Simulation summary

[GGA-PBEsol] smithsonite (zinc carbonate), external pressure of 6 GPa: lowest zone-center optical phonon frequency (negative if imaginary) = 147.2 cm-1, directionally averaged lattice thermal conductivity κ_L at room temperature = 7.769 W/m·K, lattice thermal conductivity perpendicular to the c axis at room temperature = 7.570 W/m·K, lattice thermal conductivity κ_L along c at room temperature = 8.168 W/m·K, isotopically pure lattice thermal conductivity κ_pure at room temperature, averaged over x, y and z = 7.921 W/m·K; vs expt.: ZnCO3 (R-3c): thermal conductivity = 3.31 W/(m K) (polycrystal, 99% dense, 308 K, measured on a machined disk); ZnCO3 (R-3c) at ambient pressure: thermal conductivity = 3.43 W/(m K) (polycrystal, 97% dense, 308 K, steady state)
[SCAN+rVV10] tetragonal SrZn2P in I-4m2, No. 119 (remark: doubtful: it includes the strain energy of another functional's geometry): enthalpy of formation = -0.47 eV per atom
[N12] Ba2CrSbO6 in Fm-3m (remark: without LO-TO splitting): maximum zone-center phonon frequency (no LO-TO splitting) = 743 cm-1
[WC] cubic CaMnCr4Se8 in F-43m, No. 216, uniaxially strained by +1% along [111]: total magnetic moment per atom = 1.21 μB/atom
[PBE0] Be2Zn3S4Se in I-4m2: computed band gap = 4.57 eV
[evGW0@r2SCAN] tetragonal lead titanium oxide in P4mm, No. 99: computed direct gap E_g,dir = 4.032 eV
[PET-OMAD-S (machine-learned potential)] tetragonal Zn5In2S8 in I-4m2, No. 119: Hill shear modulus = 26.90 GPa, Hill-averaged Young's modulus = 69.60 GPa, elastic tensor component C11 = 100.0 GPa, elastic tensor component C12 = 23.06 GPa, elastic tensor component C13 = 45.35 GPa, elastic tensor component C33 = 78.48 GPa
[PET-OMAD-S (machine-learned potential)] orthorhombic V5Si in Cmmm, No. 65, external pressure of 3 GPa: volume per atom = 12.5 A^3/atom